TaTe2Cl6 (P-1): calculated and measured properties

### Volume
| source | value | notes |
|---|---|---|
| r2SCAN+rVV10 | 28.25 Å³/atom | calculated |
| expt. | 28.74 Å³/atom | diffraction |